Crystal; Symmetry; Case; measured; Method; Remark; Result
Ti2Sn; P63/mmc; Hf substituting for Ti (14-fold site), 1 in 24; -; GGA-PBEsol; -; substitution energy -0.01 eV
monoclinic MoAl4; Cm; Mg_{Mo} defect (10-fold site), 1 in 6; -; PET-OMAD-S (machine-learned potential); -; substitution energy 1.99 eV
trigonal manganese disulfide (MnS2); P-3m1; free-standing 2D crystal, 3 layers; -; LDA; -; "near-Fermi-level density of states (DOS, window half-width ≈ 0.2 eV) 0.650 states/eV per atom; DOS spin polarization near EF -20.44 %; largest atomic spin magnetic moment 2.276 μB; magnetocrystalline anisotropy per atom (positive favours an easy axis over an easy plane) -0.078 meV per atom; magnetocrystalline anisotropy energy per unit film area (positive for an easy axis) -1.291 mJ/m²; element-resolved orbital moment for the most magnetic element -0.005 μB"
HgAs2; P-3m1; -; -; GGA-PBEsol; -; "a 3.699 Å; unit-cell edge length c 5.663 Å; crystallographic density Dx 8.672 g/cm³; avg. NN distance rNN 2.705 Å; separation of the closest pair of atoms 2.546 Å"
orthorhombic La2Cu3AuAs4; C222; P_{As} defect (site 3 of 3), 1 in 12; -; r²SCAN; -; substitution energy -0.12 eV
monoclinic ZrTaC2; C2/m; -; -; BLYP; doubtful: it includes the strain energy of another functional's geometry; ΔHf -0.88 eV/atom
Sr2AuN; R3m; -; -; r²SCAN; -; me* 0.25 m₀
L12 TaCo3; Pm-3m; -; -; TM; -; near-Fermi-level density of states (DOS, window half-width ≈ 0.4 eV) 0.884 states/eV per atom
YSc4AlN6; Pm; neutral Sc vacancy (site 2 of 4), 24-atom cell, from the pure elements; -; r2SCAN+D3(BJ); -; E_f 10.17 eV
LiCuAg2ZrSe4; P-42m; -; -; GGA-PBEsol; doubtful: the cell and its end members may not have kept one structure; ΔE_mix vs. P-43m LiAg3ZrSe4 and P-43m LiCu3ZrSe4 -12.71 meV per atom
trigonal Cu2Al3; P-3m1; Cd_{Cu} defect, 1 in 12; -; HSE; -; near-Fermi-level density of states (DOS, window half-width ≈ 0.4 eV) 0.238 states/eV per atom
monoclinic ordered Ge0.5Si0.5O2; P21/c; (001) facet, 4.7 Å film; -; HSE06@PBE; -; computed band-gap energy 6.26 eV
La2IrPt3Ga4; C222; Pb substituting for Ga (site 2 of 3), 1 in 12; -; rev-vdW-DF2; -; near-Fermi-level density of states (DOS, window half-width ≈ 0.4 eV) 0.541 states/eV per atom
rhombohedral LaTi2Zn9; R-3m; Zr_{Ti} defect, 12.5% Zr; -; GGA-PBEsol; -; "near-Fermi-level density of states (DOS, window half-width ≈ 0.4 eV) 0.597 states/eV per atom; DOS spin polarization near EF -9.76 %; net spin magnetisation per cell 8.562 μB; largest atomic spin magnetic moment 0.885 μB"
cubic Ti3Cu3O; Fd-3m; C_{O} defect, 1 in 4; -; PBEsol+DMFT; -; "maximum long-time d-shell magnetic moment in the paramagnetic phase 0.300 μB; highest instantaneous on-site magnetic moment of the d electrons 1.646 μB"
trigonal Ti5NbC3N3; P3m1; neutral V_{Ti} defect (site 4 of 5), 48-atom cell; -; r²SCAN; -; "mean outward displacement of first-shell atoms from the defect site 0.072 Å; largest displacement magnitude among host-lattice atoms 0.095 Å"
triclinic VRhMn2Se8; P-1; -; -; rev-vdW-DF2; -; mean V–neighbor distance (6 nearest neighbors) 2.492 Å
monoclinic yttrium niobate (YNbO4); P2/c; neutral Nb_{i} defect, 24-atom cell; -; r2SCAN+rVV10; -; "net spin magnetisation per cell 1 μB; largest atomic spin magnetic moment 0.231 μB"
tetragonal HfZrAuAg; P4mm; (110) facet, 12.2 Å film; -; r2SCAN+SOC; -; near-Fermi-level density of states (DOS, window half-width ≈ 0.2 eV) 0.612 states/eV per atom
B19 WIr; -; (110) facet, 5.9 Å film; -; vdW-DF-C09; -; work function Φ 4.26 eV
CaMnReO8; Cm; -; -; GAM; doubtful: it includes the strain energy of another functional's geometry; ΔE_mix vs. P-3m1 CaMn2O8 and P-3m1 CaRe2O8 -0.031 meV per atom
cubic RuFeAl2; Fm-3m; -; -; GGA-PBEsol; -; "a 5.845 Å; crystallographic density Dx 7.014 g/cm³; avg. NN distance rNN 2.531 Å; separation of the closest pair of atoms 2.531 Å"
δ′-dititanium nitride; -; -; -; SCAN+rVV10; -; near-Fermi-level density of states (DOS, window half-width ≈ 0.4 eV) 0.452 states/eV per atom
rhombohedral sodium tantalate (NaTaO3); R3c; -; NaTaO3 (orthorhombic perovskite, Pnma): formation enthalpy -1378 kJ/mol (powder, 298 K, oxide melt solution calorimetry with thermochemical cycle); RPA@r2SCAN; -; ΔHf -2.86 eV/atom
SrAg2Al3; P6/mmm; Au substituting for Ag, 1 in 12; -; GGA-PBEsol; -; near-Fermi-level density of states (DOS, window half-width ≈ 0.4 eV) 0.283 states/eV per atom
orthorhombic WNiSi; Pnma; (001) facet, 13.9 Å film; -; r²SCAN; -; near-Fermi-level density of states (DOS, window half-width ≈ 0.2 eV) 0.555 states/eV per atom
tetragonal FeCuAl; P4/nmm; (100) facet, 5.8 Å film; -; r²SCAN; -; total magnetic moment per atom 0.92 μ_B/atom
orthorhombic scandium oxybromide (ScOBr); Pmmn; free-standing 2D crystal, 2 layers; -; r2SCAN+D3(BJ); -; E_vac − E_CBM 3.86 eV
cubic TiRuNiAl; F-43m; neutral V_{Ni} defect, 32-atom cell, from the pure elements; -; r²SCAN; -; E_f 1.39 eV
cubic TaRhCuGa; F-43m; neutral Ta_{Ga} defect, 32-atom cell, from the pure elements; -; GGA-PBEsol; -; E_f 1.82 eV
hexagonal ZrNbAlC; P-6m2; (11-20) facet, 6.3 Å film; -; HSE; -; near-Fermi-level density of states (DOS, window half-width ≈ 0.2 eV) 0.467 states/eV per atom
rhombohedral TiTa2NbC3; R3m; neutral V_{C} defect (next to 3 Nb and 3 Ta), 28-atom cell; -; r²SCAN; -; "mean outward displacement of first-shell atoms from the defect site 0.010 Å; largest displacement magnitude among host-lattice atoms 0.055 Å"